Nowotny chimney-ladder Mn15Si26: calculated and measured properties

Volume. Calculations give 11.76 Å³/atom with vdW-DF-cx, 11.95 Å³/atom with PBE, 11.57 Å³/atom with PBE+D3, 11.92 Å³/atom with HSEsol, 12.08 Å³/atom with optB88-vdW, 11.53 Å³/atom with r2SCAN+D4, 12.33 Å³/atom with PBE0, 11.7 Å³/atom with r2SCAN, 11.38 Å³/atom with LDA, 12.53 Å³/atom with BLYP, 11.63 Å³/atom with PBEsol, 12.7 Å³/atom with vdW-DF2, 11.92 Å³/atom with BEEF-vdW and 11.88 Å³/atom with rev-vdW-DF2. Experiment gives 12.18 Å³/atom (diffraction).

Band gap. Calculations give 0.00 eV with PBEsol, 0.00 eV with optB88-vdW, 0.00 eV with revPBE+D3, 0.00 eV with PBE+D3, 0.09 eV with r2SCAN, 0.00 eV with r2SCAN+rVV10, 0.00 eV with PBE, 0.00 eV with revPBE, 0.48 eV with PBE0, 0.45 eV with r2SCANh, 0.00 eV with vdW-DF2, 0.00 eV with LDA, 0.31 eV with HSE06, on the r2SCAN structure and 0.00 eV with optB86b-vdW. In the lab it is 0.7 eV (single crystal, thermal gap, extrapolated to 0 K, corrected for MnSi precipitates, resistivity vs temperature).

Lattice constant c. Calculations give 64.97 Å with rev-vdW-DF2, 64.94 Å with optB86b-vdW, 64.09 Å with r2SCAN+D4, 64.01 Å with LDA, 64.95 Å with BEEF-vdW, 64.44 Å with PBEsol, 65.36 Å with optB88-vdW, 66.49 Å with vdW-DF2, 64.32 Å with PBE+D3, 65.02 Å with PBE, 64.72 Å with vdW-DF-cx, 64.55 Å with HSE06+D3, 65.31 Å with rVV10 and 63.99 Å with r2SCAN+D3. In the lab it is 65.311 Å (diffraction), 65.55 Å (298 K) and 65.44 Å (298 K).

Lattice constant a. Calculations give 5.433 Å with PBE+D3, 5.429 Å with AM05, 5.513 Å with revPBE, 5.432 Å with r2SCAN+D4, 5.399 Å with LDA, 5.46 Å with vdW-DF-cx, 5.441 Å with r2SCAN+rVV10, 5.572 Å with BLYP, 5.49 Å with PBE, 5.423 Å with r2SCAN+D3, 5.44 Å with PBEsol, 5.598 Å with vdW-DF2, 5.477 Å with rev-vdW-DF2 and 5.402 Å with revPBE+D3. In the lab it is 5.525 Å (298 K), 5.52 Å (Nowotny chimney ladder, tetragonal), 5.53 Å (approximate, common to the higher manganese silicides) and 5.531 Å (tetragonal).